First-principles data

According to DFT-PBEsol, TiNbH₄ (space group P4/mmm) has a V/N of 7.3 Å^3/atom.
According to PET-MAD-S 1.6 (machine-learned potential), cubic antiperovskite MgCNi₃ ((001)-plane biaxial strain: -1%) has a V/N of 10.7 Å^3/atom.
In experiments on OsAs2 (Pnnm), the volume is 16.66 Å³/atom (298 K, diffraction). At the DFT-PBE level, omeiite (OsAs₂) shows a V/N of 17.5 Å^3/atom.
According to MACE-MPA-0 (machine-learned potential), TaMo (space group Pm-3m) has a V/N of 16.9 Å^3/atom.
According to DFT-PBE, Ga₃BP₄ (space group P4̄3m) has a V/N of 18.6 Å^3/atom.
At the rev-vdW-DF2 level, CuAu-ordered In₀.₅Ga₀.₅P (space group P4̄m2) ((001)-plane biaxial strain: +3%) shows a V/N of 23.8 Å^3/atom.
Experimentally, Nb (Im-3m) has a volume of 18.07 Å³/atom (diffraction). According to GFN1-xTB (tight binding), Nb has a V/N of 19.1 Å^3/atom.
When ReB2 (P63/mmc) at ambient pressure is measured, the volume is 9.08 Å³/atom (diffraction). At the DFT-PBEsol level, hexagonal ReB₂ (at a pressure of 16 GPa) shows a V/N of 8.6 Å^3/atom.
According to DFT-r2SCAN, KTiS₂ (space group P3̄m1) has a V/N of 20.7 Å^3/atom.
At the DFT-PBE level, Sr2SeO (space group P4/mmm) shows a V/N of 25.3 Å^3/atom.
In the lab, unstrained AlN (P63mc) shows a volume of 10.43 Å³/atom (diffraction). According to DFT-PBEsol, AlN ((0001)-plane biaxial strain: +2%) has a V/N of 10.7 Å^3/atom.
In experiments on unstrained GaP (F-43m), the volume is 20.24 Å³/atom (diffraction). According to GFN1-xTB (tight binding), GaP ((001)-plane biaxial strain: -0.75%) has a V/N of 22.4 Å^3/atom.
As measured, unstrained V (Im-3m) has a volume of 13.85 Å³/atom (300 K, diffraction). At the PET-MAD-S 1.6 (machine-learned potential) level, V (space group Im-3m) (-1% biaxial strain in the (001) plane) shows a V/N of 13.3 Å^3/atom.
According to DFT-PBEsol, B₂AlN₃ (space group P3m1) has a V/N of 7.4 Å^3/atom.
Experiment gives unstrained CsAu (Pm-3m) a volume of 38.60 Å³/atom (293 K, diffraction). At the PET-OMat-S (machine-learned potential) level, CsAu (space group Pm3̄m) ((001)-plane biaxial strain: +0.5%) shows a V/N of 42.1 Å^3/atom.
At the DFT (LDA) level, YAg2Sn (space group Fm-3m) shows a V/N of 19.9 Å^3/atom.
According to DFT (LDA), ordered ZnS₀.₅Te₀.₅ (space group P4̄m2) ((001)-plane biaxial strain: +1.2%) has a V/N of 23.0 Å^3/atom.
Measurements on OsSi (P213) find a volume of 13.22 Å³/atom (diffraction). According to PET-MAD-S 1.6 (machine-learned potential), CsCl-type OsSi has a V/N of 12.6 Å^3/atom.
In experiments on RbYS2 (R-3m), the volume is 26.95 Å³/atom (302 K, diffraction). At the PET-MAD-S 1.6 (machine-learned potential) level, RbYS₂ (space group R3̄m) shows a V/N of 27.4 Å^3/atom.
At the DFT-PBEsol level, AgIr₃ (space group Pm3̄m) shows a V/N of 14.6 Å^3/atom.
Measurements on Li3Sb (Fm-3m) find a volume of 17.64 Å³/atom (diffraction). According to DFT (LDA), β-Li₃Sb has a V/N of 16.4 Å^3/atom.
At the vdW-DF2 level, ordered Al₀.₅In₀.₅N (space group R3̄m) shows a V/N of 11.6 Å^3/atom.
At the rSCAN level, CoOsAl2 (space group P4/mmm) shows a V/N of 12.5 Å^3/atom.
In experiments on BP (F-43m), the volume is 11.68 Å³/atom (diffraction). At the DFT (LDA) level, wurtzite BP shows a V/N of 11.3 Å^3/atom.
According to Stillinger-Weber (force field), CdZn₂Te₃ (space group I4̄m2) has a V/N of 30.2 Å^3/atom.
Experimentally, unstrained ScAs (Fm-3m) has a volume of 20.39 Å³/atom (diffraction). At the DFT-r2SCAN level, rock salt ScAs ((001)-plane biaxial strain: +1.2%) shows a V/N of 20.9 Å^3/atom.
At the DFT-r2SCAN level, W₃Ta (space group P4₂/mmc) shows a V/N of 16.6 Å^3/atom.
Experiment gives unstrained MgLa (Pm-3m) a volume of 31.05 Å³/atom (diffraction). According to DFT-PBEsol, B2 MgLa (space group Pm3̄m) (-2% strain applied along the [001] axis) has a V/N of 29.7 Å^3/atom.
According to DFT-PBEsol, TaTiC (space group P3m1) has a V/N of 13.1 Å^3/atom.
At the PET-OMat-S (machine-learned potential) level, SnAs (space group I4mm) shows a V/N of 25.8 Å^3/atom.
Measurements on KN3 (I4/mcm) find a volume of 16.62 Å³/atom (diffraction). At the DFT-r2SCAN level, KN3 (space group R-3m) shows a V/N of 20.3 Å^3/atom.
At the PET-OMat-S (machine-learned potential) level, ordered Mo₀.₅W₀.₅N (space group P6̄m2) shows a V/N of 10.3 Å^3/atom.